Ga2TiMg [No. 123] by DFT-LDA => volume 15.5 Å³ per atom
CuCeGe [No. 194], -0.8% biaxial strain in the (0001) plane by GGA-PBEsol => volume 19.6 Å³ per atom [experimental value: unstrained CuCeGe (P63/mmc): volume 20.97 Å³/atom (diffraction)]
anti-La2O3-type Mg3Sb2 by DFT-LDA => volume 24.9 Å³ per atom [experimental value: volume 26.18 Å³/atom (diffraction)]
Al2AgLiSe4 [No. 82] by r²SCAN => volume 23.9 Å³ per atom
ZrSnI4Cl2 [No. 2] by GGA-PBEsol => volume 35.8 Å³ per atom
ZnGeO3 [No. 38], +2.4% uniaxial strain along [010] by r2SCAN+D3(BJ)-ATM => volume 14.2 Å³ per atom
ScGe [No. 11] by r²SCAN => volume 19.1 Å³ per atom
ordered Ga0.5Al0.5N [No. 129] by r2SCAN+D3(BJ) => volume 8.8 Å³ per atom
PdSn3Ba [No. 107] by optB88-vdW => volume 28.3 Å³ per atom
AuAgCl6 [P312] by r2SCAN+SOC => volume 23.7 Å³ per atom
CdPdMgBa [No. 8] by HSE12s => volume 29.0 Å³ per atom
YPSe4 [No. 2], at 0.5 GPa by DFT-LDA => volume 24.6 Å³ per atom
Mo2CaO5 [No. 11] by HSE03 (remark: doubtful: the cell isn't fully relaxed) => volume 13.0 Å³ per atom
CsCl2 [No. 139], -1% uniaxial strain along [100] by optB88-vdW => volume 37.2 Å³ per atom
Y6Co4NiPd [I4/mmm] by HSE => volume 20.5 Å³ per atom
Hf2CN4 [No. 164], -2% uniaxial strain along [0001] by DFT-LDA => volume 11.7 Å³ per atom
SnRhBaGe2 [No. 107] by BEEF-vdW => volume 23.9 Å³ per atom
CoIrW2 [No. 47] by r2SCAN+rVV10 => volume 13.9 Å³ per atom
BeAg2SiS4 [I-4] by r²SCAN => volume 19.1 Å³ per atom
Re2FeSn3 [Cmmm] by HSE (remark: doubtful) => volume 19.9 Å³ per atom
Na2Li2PtO4 [C2/m] by r²SCAN => volume 11.2 Å³ per atom
chalcopyrite MgSnAs2 [I-42d] by HSE => volume 27.6 Å³ per atom
LaBN2 [No. 166], -1.5% biaxial strain in the (10-10) plane by GGA-PBEsol => volume 16.2 Å³ per atom [experimental value: unstrained LaBN2 (P-1): volume 12.64 Å³/atom (diffraction)]
2H-WSe2 [No. 194], at 1 GPa by r2SCAN+D3(BJ) => volume 20.1 Å³ per atom [experimental value: WSe2 (P63/mmc) at ambient pressure: volume 20.15 Å³/atom (diffraction)]
RuCuBi2O6 [R3], at 6 GPa by optPBE-vdW (remark: not the ground state) => volume 12.4 Å³ per atom
2H-WS2 [No. 194], at 4 GPa by DFT-LDA => volume 16.1 Å³ per atom [experimental value: WS2 (P63/mmc) at ambient pressure: volume 17.68 Å³/atom (diffraction)]
InGa3P3Sb [No. 38] by GGA-PBEsol => volume 23.4 Å³ per atom
AlIn3P2Sb2 [No. 6] by MACE-MPA-0 (machine-learned potential) => volume 28.9 Å³ per atom
TiAlN2 [I41/amd] by GGA-PBEsol => volume 8.9 Å³ per atom
Mg3TaN3 [Cmcm], +2% biaxial strain in the (100) plane by GGA-PBEsol => volume 13.3 Å³ per atom
WRbCsF6 [No. 156] by PET-MAD-S 1.6 (machine-learned potential) => volume 17.8 Å³ per atom
rock-salt HfN [No. 225], +2.4% uniaxial strain along [111] by HSE => volume 11.7 Å³ per atom [experimental value: unstrained HfN (Fm-3m): volume 11.53 Å³/atom (diffraction)]